Compound, Space group, System, Method, Remark, Result, experiment
Hf2Ti3N5, Immm, +3% biaxial strain in the (010) plane, PBEsol, -, lattice constant a 3.159 angstrom; b 4.304 angstrom; lattice constant c 15.76 angstrom; density 8.846 g/cm3; average nearest-neighbour interatomic distance 2.152 angstrom; shortest Hf–neighbor distance in the first coordination shell 2.153 angstrom, -
NaMgAs, P4/nmm, -0.5% uniaxial strain along [100], PET-OMat-S+D3(BJ) (machine-learned potential), -, E_strained − E_unstrained 0.131 meV/atom; tension-positive uniaxial stress -0.379 GPa, -
CdMg, P6̄m2, -, LDA, doubtful, ⟨v_F⟩ 11.30 10⁵ m/s, -
BInN₂, R3m, -, r2SCAN, -, m_e* 0.19 m₀, -
HfSe₈Sn₃, P3̄m1, "biaxial ε_∥ = -1.2%, (0001) plane", HSE06@PBE, -, calculated band gap 0.62 eV, -
BaFe₂LaO₆, Fm3̄m, [111] axis strained uniaxially by -1%, WC, -, magnetization M 0.67 μB per atom, -
lanthanum titanium trioxide (LaTiO₃), P3m1, -, PBEsol, -, density 6.069 g/cm3; average nearest-neighbour interatomic distance 2.148 angstrom; lattice constant a 3.627 angstrom; lattice constant c 5.637 angstrom; avg. NN distance at the Ti site (4 neighbors) 2.061 angstrom, -
C₃HfTaV, P3̄m1, [0001] axis strained uniaxially by +1.6%, PBE, -, mean ε_trans -0.382 %, -
Cu₃NbS₂Se₂, Cmm2, "biaxial ε_∥ = +1%, (001) plane", LDA, -, direction-averaged hole mass m_h (harmonic mean) 0.656 m₀, -
wurtzite MgO, P63mc, on the lattice of ZnO, PET-OMat-S (machine-learned potential), without LO-TO splitting, ω_max(Γ) 510 cm⁻¹, "unstrained MgO (rocksalt, Fm-3m): highest zone-centre phonon 401 cm⁻¹ (powder, IR absorption)"
SbSCl, Pnma, -, r2SCAN+D3(BJ), -, direction-averaged hole mass m_h (harmonic mean) 0.691 m₀, -
wurtzite zinc sulfide, -, -, PBE, -, calculated band gap 2.21 eV, "band gap 3.91 eV (2H, 2 K, gap at Gamma)"